compound	symmetry	case	lab value	functional	remark	result
Sn2CdMgPbS5	Fmm2	I4mm order with 0% unlike pairs	-	DFT-PBE	-	unit-cell parameter a 5.766 Å; unit-cell edge length b 5.789 Å; cell parameter along the c axis 28.24 Å; mass density 5.225 g/cm3; avg. NN distance rNN 2.697 Å
VBiBa2O6	Pm	-	-	DFT-PBE	-	magnetic moment 0.04 Bohr magnetons per atom
YNi2Ga2C	I4/mmm	-	-	PET-OMat-S (machine-learned potential)	without LO-TO splitting	highest Γ-point phonon frequency 714 1/cm
CsGeI2Br	Pmmm	+1.6% biaxial strain in the (001) plane	-	DFT-PBEsol	-	strain-induced change in total energy 2.517 meV/atom; average in-plane stress (tensile positive) 0.677 GPa
CdZnSSe	P3m1	-	-	DFT-PBEsol	without LO-TO splitting	highest Γ-point phonon frequency 278 1/cm
KCl	-	-2.4% biaxial strain in the (001) plane	unstrained KCl (Fm-3m): band gap 8.5 eV	PBE+D3(BJ)	-	calculated smallest valence-to-conduction band gap at the same k-point 5.467 eV
NbBiLi2O6	P4/m	-	-	WC	-	calculated energy gap 0.00 eV
MnCs2S2	Ibam	-2% uniaxial strain along [001]	-	DFT-PBE	-	maximum site-projected spin moment 4.069 μB; strain-induced change in total energy 1.718 meV/atom; applied uniaxial stress (σ > 0 for tension) -0.816 GPa